Task: estimate the LAK result for MgCu2-type YFe2.
Answer: length of lattice vector a 7.607 angstrom
In experiments on it, a = 7.372 Å.

Q: What does SCAN give for delta′-LiAl3?
A: The length of lattice vector a is 3.992 angstrom.
When LiAl3 (Pm-3m) is measured, a = 4.01 Å (δ' (L12)).

Task: estimate the revTPSS result for tetragonal thallium monoselenide (space group I4/mcm).
Answer: length of lattice vector a 8.014 angstrom and length of lattice vector c 7.014 angstrom
Experimentally, it has a = 8.02, c = 7 Å (tetragonal, single crystal, X-ray diffraction).

Task: estimate the hybrid DFT (HSE06) result for zircon terbium vanadate.
Answer: length of lattice vector a 7.161 angstrom and length of lattice vector c 6.276 angstrom
Experimentally, it has a = 7.177, c = 6.326 Å (powder).